DFT results

[r²SCAN+rVV10] SbTe4Y5 (I4/m): surface energy of the lowest termination of the easiest face = 0.55 J/m², work function of the lowest termination of the easiest face = 3.25 eV
[OFR2] Au5Pd7 (C2/m): density = 15.25 g/cm³, states at Fermi level = 1.12 per eV per atom
[r²SCAN] Y3Si2 (P4/mbm), (201) surface: surface energy = 1.25 J/m2
[r²SCAN+U] NiO3Zr (R-3): volume = 11.4 Å³/atom
[r²SCAN] NiZn4Zr (Pmma): net magnetic moment = 0.00 μB/atom
[r²SCAN] Ba2CuO3 (Immm): calculated least direct gap = 1.03 eV, calculated band gap with spin-orbit coupling = 0.88 eV
[RPBE] inverse perovskite InNPr3, (1 0 0) slab: adsorption energy of H by RPBE = -0.66 eV, adsorption energy of NH by RPBE = -1.54 eV, adsorption energy of H less that of NH by RPBE = 0.89 eV
[r²SCAN+rVV10] Cd3Cu2P10 (R3m): net magnetic moment = 0.00 μB/atom
[r²SCAN+D4] Ge3Se2Te (Cm): density = 5.58 g/cm³, energy above competing phases = 47 meV/atom
[r²SCAN] IrNi4 (I4/m): shear modulus = 106 GPa, Young's modulus = 276 GPa
[r²SCAN] Nb10C7 (C2/m), interstitial Cl: binding energy of one added Cl atom = 0.02 eV, volume that one added Cl atom takes up = 10.3 Å³, change of the cell's net moment with one Cl atom added = 0.00 μB
[r²SCAN] CoErSi2 (Cmcm): bulk modulus = 138 GPa
[r²SCAN] AlCo28 (I-43m), O interstitial defect (O_i): binding energy of one added O atom = 0.61 eV, volume that one added O atom takes up = 9.1 Å³, change of the cell's net moment with one O atom added = 0.47 μB
[HSE06] CaTe (calcium telluride) (Pm-3m): calculated band gap = 0.37 eV; vs lab value: CaTe (Fm-3m): optical gap = 4.1 eV
[r²SCAN] Bi2NdNi2 (P4/nmm): volume = 21.6 Å³/atom
[G0W0 with spin-orbit coupling] MgCdSi2P4 (I-4): calculated band gap = 2.31 eV
[HSE06] GaAlO2 (Ima2): calculated band gap = 2.09 eV
[r²SCAN] Co14Cu (P42/mnm): net magnetic moment = 1.73 μB/atom
[HSE06] Hf3TaN2 (P21/m): calculated band gap = 0.00 eV
[r²SCAN+rVV10] CdCsLaS3 (Cmcm): binding energy of a hydrogen-like donor = 64.18 meV, orbital radius of a hydrogen-like donor = 11.4 Å, static permittivity that screens a point charge = 10.2
[rev-vdW-DF2] Sb2SnTe4 (R-3m): density = 6.35 g/cm³, energy above competing phases = 1 meV/atom; vs lab value: density = 6.493 g/cm³ (trigonal, calculated from lattice parameters)
[r²SCAN] Nd5Sb3 (P63/mcm): bulk modulus = 63 GPa
[r²SCAN+rVV10] SiS2 (silicon disulfide) (P21/c): volume = 22.8 Å³/atom; vs lab value: SiS2 (I-42d): volume = 21.34 Å³/atom (diffraction)
[r²SCAN] Nb3V (Fm-3m), (3 3 1) slab: work function = 4.06 eV